Within r2SCAN+D3(BJ), rhombohedral YZnAsS (R-3m, #166) (remark: without LO-TO splitting) is found to have a maximum zone-center phonon frequency (no LO-TO splitting) of 318 cm-1.
monoclinic TiHfTaGe6 (P2, #3) (at p = 3 GPa) was studied in r²SCAN (remark: without LO-TO splitting), where its maximum zone-center phonon frequency (no LO-TO splitting) equals 286 cm-1.
Within SevenNet-l3i5 (machine-learned potential), tetragonal Ta4BN (I-4m2, #119) (remark: without LO-TO splitting) is found to have a maximum zone-center phonon frequency (no LO-TO splitting) of 704 cm-1.
orthorhombic Mg3ZnO4 (Pmm2, #25) (at p = 8 GPa) was studied in GGA-PBEsol (remark: without LO-TO splitting), where its maximum zone-center phonon frequency (no LO-TO splitting) equals 585 cm-1.
tetragonal SiO2 (I41/amd, #141) (cell parameters taken from GeO2) was studied in PET-OMat-S (machine-learned potential) (remark: without LO-TO splitting), where its maximum zone-center phonon frequency (no LO-TO splitting) equals 717 cm-1. In the lab, unstrained SiO2 (P42/mnm) shows a highest zone-centre phonon of 966.2 cm⁻¹ (Raman).
Within HSE, rhombohedral BaPdCdGa (R3m, #160) (remark: without LO-TO splitting) is found to have a maximum zone-center phonon frequency (no LO-TO splitting) of 160 cm-1.
CuBi2ReO6 (C2/m) was studied in PET-OMat-S (machine-learned potential) (remark: without LO-TO splitting), where its maximum zone-center phonon frequency (no LO-TO splitting) equals 733 cm-1.
tetragonal AgAlTe2 (P-4m2, #115) was studied in GGA-PBEsol (remark: without LO-TO splitting), where its maximum zone-center phonon frequency (no LO-TO splitting) equals 340 cm-1.